NiRuGeSi (Pm), -1% biaxial strain parallel to (001) by MACE-MPA-0 (machine-learned potential) => elastic strain energy 2.235 meV per atom, average in-plane stress (tensile positive) -2.655 GPa
ferroelectric TaLiO3, -1.2% biaxial strain parallel to (0001) by DFT-PBEsol => strain along the (0001) plane normal 0.749 %
Hg2MgO3 (Cmc21) by AM05 => formation enthalpy -1.2 eV per atom
α-CdSO4 (Pmn21) by DFT-r2SCAN => average electron effective mass 0.43 m_0
Sr2ScNbO6 (Amm2) by DFT-PBEsol => cell length a 8.059 Å, length of lattice vector b 5.714 Å, c-axis lattice parameter 5.743 Å, crystal density 5.138 g/cm³, mean distance to the closest neighbouring atom 2.090 Å
ZrHfAl4C5 (R3m) by PET-MAD-S 1.6 (machine-learned potential) => volume 12 Å^3/atom
beta-VLi3O4 by DFT-PBE (remark: doubtful) => harmonic mean of the directional hole effective masses 2.896 m_0
K2BaS2 (P-3m1) by PBE+D3(BJ) => calculated lowest direct band-gap energy E_dir 2.840 eV
AlFeBi2O6 (R3) by MACE-MPA-0 (machine-learned potential) => Voigt–Reuss–Hill shear modulus 48.39 GPa, VRH Young's modulus 125.8 GPa, stiffness matrix element C11 220.6 GPa, stiffness matrix element C12 106.3 GPa, stiffness matrix element C13 38.18 GPa, stiffness matrix element C33 164.8 GPa
TaBiCa2O6 (I4/m) by DFT-PBEsol => average electron effective mass 0.65 m_0
Ni5Pd4Fe2Mn (Pmm2), +2% (001) biaxial strain, out-of-plane dimension fixed by DFT-PBE => density of states within about 0.4 eV of the Fermi energy 0.786 states/eV per atom, degree of spin polarisation around E_F -51.68 %, largest atomic spin magnetic moment 3.695 μB
orthorhombic PtSi (Pnma) by DFT-PBEsol => cell length a 5.585 Å, length of lattice vector b 3.607 Å, c-axis lattice parameter 5.913 Å, crystal density 12.44 g/cm³, mean distance to the closest neighbouring atom 2.421 Å, minimum first-shell distance around Si 2.421 Å; vs experiment: a = 5.93 Å (oP8, on the paper's own axes), density = 12.4 g/cm³ (300 K)
B1 RbBr, at 4 gigapascals by PBE+SOC => volume 35 Å^3/atom; vs experiment: RbBr (Fm-3m) at ambient pressure: volume = 40.65 Å³/atom (diffraction)
Pb2SeTe (P3m1), on the lattice of Hg2SeTe by WC => calculated electronic band gap 0.0 eV; vs experiment: unstrained PbSe0.5Te0.5 (alloy, Fm-3m): band gap = 0.3 eV (300 K, optical gap)
CuRuNb2 (P4mm) by DFT-PBEsol => crystal density 9.634 g/cm³, mean distance to the closest neighbouring atom 2.646 Å, cell length a 3.213 Å, c-axis lattice parameter 5.852 Å, Nb-site bond length averaged over the 14 nearest neighbours 2.912 Å
Ta3WC2N2 (Cm), +1.2% biaxial strain in the (100) plane by DFT-PBE => cell length a 12.59 Å, length of lattice vector b 3.006 Å, c-axis lattice parameter 5.210 Å, crystal density 14.39 g/cm³, mean distance to the closest neighbouring atom 2.231 Å, minimum first-shell distance around C 2.211 Å